DFT results

## monoclinic BaAl₄O₇ (C2/c), (001) slab
r²SCAN results
surface energy γ: 1.34 J/m2

## monoclinic Li₂Ti₃O₇ (P2₁/m)
r²SCAN results
formation enthalpy: -3.09 eV per atom

## CsLaTe2 (R-3m), compare: mixture
LDA results
calculated LDA band gap: 1.43 eV

## rhombohedral Mn₃FeS₆ (R3̄)
r²SCAN results
formation enthalpy: -0.80 eV per atom

## rhombohedral Sn₃Se₄ (R3̄m)
r2SCAN+rVV10 results
shear modulus G: 14 GPa
Young's modulus: 38 GPa

## olivine FePO₄
r2SCAN+U results
site magnetic moment (max.): 3.97 μ_B
magnetization: 0.00 T
lowest energy among non-FM spin configurations, referenced to FM: -56 meV per magnetic atom
measured: ordered moment 4.15 μB (for Fe, at 2 K, by neutron diffraction, on a powder)

## cubic Cs₃SbS₃ (P2₁3)
r2SCAN+rVV10 results
shear modulus G: 6 GPa
Young's modulus: 16 GPa

## tetragonal Mn₂CoGe (I4̄m2)
r²SCAN results
crystal density: 8.05 g/cm^3
formation energy with respect to competing phases: 80 meV/atom
cohesive energy E_c: 3.91 eV per atom
density of states at the Fermi level: 0.24 per eV per atom